| Compound | Space group | Case | Method | Remark | Result | experiment |
|---|---|---|---|---|---|---|
| Hf<sub>3</sub>Co<sub>2</sub>Cu | P4/mmm, #123 | - | DFT-r2SCAN | - | cell volume per atom 15.8 Å³ per atom | - |
| MgZnS<sub>2</sub> | R3m, #160 | biaxial ε<sub>∥</sub> = -4.5%, (0001) plane | TM | - | cell volume per atom 19.7 Å³ per atom | - |
| Ir<sub>2</sub>CuSn | Fm-3m, #225 | - | DFT-r2SCAN | - | lowest zone-center optical phonon frequency (negative if imaginary) 127.2 cm⁻¹ | - |
| Sr<sub>5</sub>Al | R32, #155 | - | HSE12 | - | calculated band gap 0.00 eV | - |
| Cu3VS3Se | R3m | - | MACE-MPA-0 (machine-learned potential) | without LO-TO splitting | highest-frequency Γ mode without LO–TO splitting 412 cm⁻¹ | - |
| BaPtWO<sub>6</sub> | P312, #149 | - | MS1 | doubtful | electron effective mass 2.49 mₑ | - |
| La<sub>3</sub>Al<sub>2</sub> | Immm, #71 | - | DFT-r2SCAN | - | density 5.345 g/cm3; mean NN distance 3.006 Å; lattice parameter a 5.213 Å; b-axis length 7.233 Å; unit-cell edge length c 7.757 Å; mean distance d<sub>avg</sub> of the 9 nearest atoms from the Al site 3.263 Å | - |
| Li2Mg | Cmcm | - | SevenNet-0 (machine-learned potential) | - | E<sub>form</sub> -0.03 eV atom⁻¹ | - |
| CaInO<sub>2</sub>I | C2/m, #12 | - | DFT-HSE06 | - | E<sub>form</sub> -1.99 eV atom⁻¹ | - |
| cristobalite-type AlPO4 | I-4 | -2% biaxial strain in the (001) plane | DFT-PBEsol | - | ΔE vs. the undeformed cell 1.441 meV atom⁻¹; average in-plane stress (tensile positive) -0.646 GPa | - |
| half-Heusler ErPdSb | - | - | DFT-HSE06 | doubtful | calculated band gap 0.26 eV | band gap 0.28 eV (polycrystal, Arrhenius slope of high-temperature resistivity) |
| ScPd<sub>4</sub>InGa<sub>2</sub> | P4/mmm, #123 | - | r2SCAN+D3(BJ)-ATM | - | E<sub>form</sub> -0.72 eV atom⁻¹ | - |
| BaCaRh<sub>2</sub>Ge<sub>2</sub> | P4mm, #99 | - | DFT-r2SCAN | - | calculated band gap 0.00 eV | - |
| Ba<sub>2</sub>PbS<sub>3</sub> | P-3m1, #164 | - | DFT-PBEsol | - | calculated direct band gap 1.965 eV | - |
| V<sub>2</sub>Ru | P-3m1, #164 | - | DFT-r2SCAN | - | density 8.515 g/cm3; mean NN distance 2.556 Å; lattice parameter a 4.209 Å; unit-cell edge length c 5.159 Å; mean distance d<sub>avg</sub> of the 8 nearest atoms from the V site 2.576 Å | - |
| KNa<sub>2</sub>TlBrCl<sub>3</sub> | Pm, #6 | biaxial ε<sub>∥</sub> = +3%, (001) plane | LDA (VWN) | - | calculated direct band gap 3.502 eV | - |
| BaPtIrGe2 | I-4m2 | - | optPBE-vdW | - | DOS near E<sub>F</sub> (about ±0.2 eV) 0.442 states/eV per atom | - |
| LaAgSeS | P3m1, #156 | - | DFT-r2SCAN | - | cell volume per atom 27.3 Å³ per atom | - |
| BaSi<sub>4</sub>O<sub>9</sub> | C2, #5 | - | MACE-MPA-0 (machine-learned potential) | without LO-TO splitting | highest-frequency Γ mode without LO–TO splitting 989 cm⁻¹ | - |
| CdZn2S3 | I-4m2 | - | DFT-r2SCAN | - | κ<sub>l</sub>,avg (300 K) 11.63 W/(m·K); phonon thermal conductivity perpendicular to the c-axis at 300 K 12.83 W/(m·K); isotropic average of the lattice thermal conductivity tensor at 300 K in the absence of isotopic disorder 12.35 W/(m·K) | - |
| CaAg<sub>2</sub>SiSTe<sub>3</sub> | Cm, #8 | - | BEEF-vdW | - | directional harmonic mean hole mass ⟨1/m<sub>h</sub>*⟩⁻¹ 0.566 mₑ | - |
| Fe<sub>6</sub>Co<sub>4</sub>NiPd | C2/m, #12 | - | DFT-r2SCAN | doubtful: it relaxed to a cell whose proportions differ from the given one's by over 8% | DOS near E<sub>F</sub> (about ±0.4 eV) 0.756 states/eV per atom; degree of spin polarisation around E<sub>F</sub> -64.69 %; Γ-point frequency of the computational cell's topmost phonon branch 319.3 cm⁻¹; maximum local spin moment 3.149 μB; alloy formation enthalpy from the Cmmm parent compounds Fe<sub>3</sub>Co<sub>2</sub>Ni and Fe<sub>3</sub>Co<sub>2</sub>Pd 10.15 meV atom⁻¹ | - |
| CsRbV<sub>2</sub>N<sub>4</sub> | F-43m, #216 | -1% uniaxial strain parallel to [110] | DFT (LDA) | - | ΔE vs. the undeformed cell 0.616 meV atom⁻¹; uniaxial tensile stress (negative in compression) -1.139 GPa | - |
| PtIr<sub>2</sub>Cu<sub>3</sub> | P-6m2, #187 | biaxial ε<sub>∥</sub> = +2.25%, (0001) plane | DFT-PBEsol | without LO-TO splitting | highest-frequency Γ mode without LO–TO splitting 245 cm⁻¹ | - |
| CuZnVO<sub>4</sub> | Cmcm, #63 | - | DFT-PBEsol | - | Debye temperature derived from elastic moduli 435.6 K | - |
| Mo<sub>2</sub>CuRuNi<sub>2</sub>Ga<sub>2</sub> | C222, #21 | - | DFT-PBEsol | - | calculated band gap 0.00 eV | - |
| HfTiZn<sub>2</sub> | Fm-3m, #225 | - | DFT-PBEsol | - | E<sub>form</sub> -0.20 eV atom⁻¹ | - |
| Mg<sub>3</sub>CdO<sub>4</sub> | Pmmm, #47 | -0.75% uniaxial strain parallel to [100] | PBEsol+D3 | - | cell volume per atom 10.3 Å³ per atom | - |
| MgGaNO | Pca21 | - | DFT-r2SCAN | - | lattice parameter a 5.605 Å; b-axis length 6.443 Å; unit-cell edge length c 5.193 Å; density 4.393 g/cm3; mean NN distance 1.945 Å | - |
| HfVGe | P4/nmm, #129 | - | PBEsol+DMFT | - | maximum long-time d-shell magnetic moment in the paramagnetic phase 0.170 μB; maximum instantaneous local moment of a d shell 1.851 μB; ratio of the quasiparticle effective mass to the band mass 1.213 | - |
| B27 titanium monosilicide | - | biaxial ε<sub>∥</sub> = +1%, (001) plane | DFT-HSE06 | - | DOS near E<sub>F</sub> (about ±0.2 eV) 0.187 states/eV per atom; ΔE vs. the undeformed cell 3.100 meV atom⁻¹; average in-plane stress (tensile positive) 3.219 GPa | - |
| TaCu<sub>3</sub> | Pm-3m, #221 | at the lattice parameters of TaCo<sub>3</sub> | HSE12 | - | lowest zone-center optical phonon frequency (negative if imaginary) 130.3 cm⁻¹ | - |